SbAs5S3Se6 (Cm), -3% uniaxial strain along [100] / rev-vdW-DF2 (remark: doubtful: the gap is so narrow that the bands may be inverted) / mh* (harmonic average over directions): 0.257 mₑ
LaPdGa (P-6m2) / DFT-PBEsol / electronic density of states near the Fermi level (within about 0.2 eV): 0.801 states/eV per atom / mean magnitude of the group velocity on the Fermi surface: 4.334 10⁵ m/s
Co3Ru2Cu2 (C2/m) / DFT-PBEsol / theoretical density: 10.41 g/cc / mean distance to the closest neighbouring atom: 2.459 Å / unit cell dimension a: 10.94 Å / b: 2.551 Å / lattice parameter c: 6.208 Å / ∠(a, c) of the conventional cell: 111.3 °
KAg2PCl6 (R3), +1% biaxial strain in the (0001) plane / DFT-PBEsol / computed bandgap energy: 2.67 eV
Zr3Au2In (P4/mmm), +2% uniaxial strain along [001] / DFT-PBEsol / electronic density of states near the Fermi level (within about 0.2 eV): 0.851 states/eV per atom / longitudinal stress in uniaxial tension (+) or compression (−): 1.113 GPa
antiperovskite Ti3InN, +1% biaxial strain in the (001) plane / DFT-PBEsol / cell volume per atom: 14.4 Å3/atom
C6N12O16 (P2_1/c), at 3 GPa / N12 / computed bandgap energy: 2.62 eV
Ir5Cu (P4/mmm), on the lattice of Ni5Cu / PBEsol+DMFT / maximum PM-phase persistent d-shell moment: 0.009 μB / maximum short-time (τ = 0) d-shell moment: 0.463 μB / mass enhancement m*/m: 1.001
HfPd2In (P4/mmm), +0.75% uniaxial strain along [100] / DFT-r2SCAN / electronic density of states near the Fermi level (within about 0.2 eV): 0.464 states/eV per atom / mean magnitude of the group velocity on the Fermi surface: 4.379 10⁵ m/s / energy relative to the unstrained structure: 0.286 meV/atom / longitudinal stress in uniaxial tension (+) or compression (−): 0.670 GPa
OCl2 (I4_1/amd), at 0.5 GPa / HSE06+D3 / computed lowest direct bandgap: 3.156 eV
Ni3Sb (P63/mmc) / mBEEF / E_f: -0.19 eV/atom; vs measured: Ni3Sb (δ, Pmmn): formation enthalpy = -75.3 kJ/mol
CrPd4Au3 (I4/mmm), spins alternating (101) planes / DFT-r2SCAN / electronic density of states near the Fermi level (within about 0.4 eV): 0.734 states/eV per atom / largest on-site spin moment: 3.518 μB
LuB12 (Fm-3m), on the lattice of NpB12 / LDA+SOC / computed bandgap energy: 0.00 eV; vs measured: unstrained LuB12 (Fm-3m): band gap = 0 eV (a metal, no gap)
B7N4P3 (I-4m2), +1% uniaxial strain along [100] / DFT-r2SCAN / energy relative to the unstrained structure: 1.269 meV/atom / longitudinal stress in uniaxial tension (+) or compression (−): 5.297 GPa
C6H14N2O10 (P-1) / r2SCAN+D3(BJ) / E_f: -0.59 eV/atom
BiVCl6 (R-3), +1% uniaxial strain along [0001] / DFT-r2SCAN / magnetization M: 0.25 μB per atom